When RbMnBr2Cl (R-3m) is calculated with r2SCAN+U+rVV10, the V/N is 28.9 Å^3/atom. We ran r2SCAN+rVV10 on FrRuS2 (Immm) and found that its V/N is 29.2 Å^3/atom. We ran r2SCAN+rVV10 on FrAcMnSe3 (Cmcm) and found that its V/N is 35.4 Å^3/atom. When CaCuF4 (Cmc21) is calculated with r2SCAN meta-GGA, the V/N is 12.9 Å^3/atom. When CaCuF4 (I4/mcm) is measured, the volume is 12.43 Å³/atom (diffraction). When Ca5Mn3Cl16 (Cm) is calculated with r2SCAN+U+rVV10, the V/N is 26.4 Å^3/atom. We ran r2SCAN meta-GGA on Ba3SrAg4 (Pmm2) and found that its V/N is 35.3 Å^3/atom. We ran r2SCAN meta-GGA on KGaAs2O7 (P-1) and found that its V/N is 13.9 Å^3/atom. When it is measured, the volume is 13.77 Å³/atom (293 K, diffraction). When Ba2IrSbN (P4/mmm) is calculated with r2SCAN+rVV10, the V/N is 27.3 Å^3/atom. We ran r2SCAN+U on MgMn5O7F (R3m) and found that its V/N is 11.4 Å^3/atom. We ran r2SCAN meta-GGA on Au3Cd5 (I4/mcm) and found that its V/N is 19.8 Å^3/atom. Experiment gives it a volume of 19.25 Å³/atom (diffraction). We ran r2SCAN meta-GGA on CaAu2GaSn (P4/nmm) and found that its V/N is 22.2 Å^3/atom. When YNi4 (C2/m) is calculated with r2SCAN meta-GGA, the V/N is 13.5 Å^3/atom. When Sr2NiRh4As3 (P-4m2) is calculated with r2SCAN meta-GGA, the V/N is 18.1 Å^3/atom. We ran r2SCAN+rVV10 on ReTe2Cl12 (P-1) and found that its V/N is 26.9 Å^3/atom. In experiments on ReTe2Cl12 (R-3), the volume is 28.20 Å³/atom (diffraction). When AgSeBr4 (C2/c) is calculated with r2SCAN+rVV10, the V/N is 28.6 Å^3/atom. We ran r2SCAN meta-GGA on TlCu6S4 (I4/mmm) and found that its V/N is 16.7 Å^3/atom. When La4InGa3 (R-3m) is calculated with r2SCAN meta-GGA, the V/N is 27.9 Å^3/atom. We ran r2SCAN+rVV10 on Rb2KHg2Cl7 (I4/mmm) and found that its V/N is 30.1 Å^3/atom. When Rb2Li2CeSe4 (C2/m) is calculated with r2SCAN+rVV10, the V/N is 27.4 Å^3/atom. We ran r2SCAN meta-GGA on Ca3IrZn2 (Pnma) and found that its V/N is 25.5 Å^3/atom. When Rb2LaPuSe4 (P2/m) is calculated with r2SCAN+rVV10, the V/N is 32.7 Å^3/atom. When CoNi3Cu (R3m) is calculated with r2SCAN meta-GGA, the V/N is 10.7 Å^3/atom. When Ca6AsP2Cl3 (C2/m) is calculated with r2SCAN+rVV10, the V/N is 25.4 Å^3/atom. When Y2Au4ZnSi3 (P-4m2) is calculated with r2SCAN meta-GGA, the V/N is 18.6 Å^3/atom. When SrTiAsO (P63mc) is calculated with r2SCAN meta-GGA, the V/N is 21.5 Å^3/atom. We ran r2SCAN meta-GGA on Ca2Pd2Zn (C2/c) and found that its V/N is 21.3 Å^3/atom. When C5H11N13O7 (P-1) is calculated with r2SCAN+rVV10, the V/N is 8.8 Å^3/atom. Experimentally, it has a volume of 9.30 Å³/atom (160 K, diffraction). We ran r2SCAN meta-GGA on Ba5AgAu2 (I4/mcm) and found that its V/N is 39.7 Å^3/atom. We ran r2SCAN meta-GGA on CuGaAl4 (I41/amd) and found that its V/N is 17.0 Å^3/atom. We ran r2SCAN meta-GGA on Ca3SeO6 (P21/c) and found that its V/N is 12.1 Å^3/atom. When Ac2Pu2O7 (Fd-3m) is calculated with r2SCAN+U, the V/N is 16.7 Å^3/atom. We ran r2SCAN meta-GGA on YbZnF4 (P21/c) and found that its V/N is 12.6 Å^3/atom.